First-principles data

mBJ run on InAl2P2Sb (I-4m2) finished: electron band mass = 0.31 m0
LDA run on CaMg2Sb2 (P-3m1) finished: electron band mass = 0.27 m0
r2SCAN run on YCuO2 (R-3m), at the lattice parameters of LaCuO2 (remark: doubtful) finished: electron band mass = 0.80 m0
PBEsol run on zinc-blende cadmium(II) selenide (F-43m), -2.4% uniaxial strain parallel to [001] finished: electron band mass = 0.05 m0; vs measured: CdSe (F-43m): electron mass = 0.119 m_e (film, doped, 10.5 nm, 4.2 K, cyclotron resonance)
PBEsol run on zinc-blende SiGe (F-43m), -1% biaxial strain in the (001) plane finished: electron band mass = 0.26 m0
PBEsol run on dimagnesium silicate (Fd-3m), at a pressure of 7.5 GPa finished: electron band mass = 0.40 m0
PBEsol run on wurtzite zinc(II) sulfide, at a pressure of 5 GPa finished: electron band mass = 0.18 m0; vs measured: ZnS (P63mc) at ambient pressure: electron mass = 0.28 m_e (experimental value quoted from Madelung's 1992 compilation)
r2SCAN run on CaZn2O3 (I4/mmm) finished: electron band mass = 0.23 m0
PBE run on Ga2AlN3 (I-4m2) finished: electron band mass = 0.21 m0
PBE run on BeZnSeTe (P3m1) finished: electron band mass = 0.16 m0
PBEsol run on BeZnS2 (P-4m2), uniaxial [100] strain of +1%, laterally clamped finished: electron band mass = 0.41 m0
PBEsol run on RbSnAs (P63mc) finished: electron band mass = 0.15 m0
r2SCAN run on ordered Sc0.5Ga0.5N (P3m1), under biaxial strain of +2% in the (0001) plane finished: electron band mass = 0.20 m0
PBEsol run on BaPb3Se4 (Pm-3m) finished: electron band mass = 0.12 m0
PBE+D3(BJ) run on aluminium nitride, +1% uniaxial strain parallel to [11-20] finished: electron band mass = 0.30 m0
PBEsol run on Li2CuSb (F-43m), -2% uniaxial strain parallel to [111] finished: electron band mass = 0.48 m0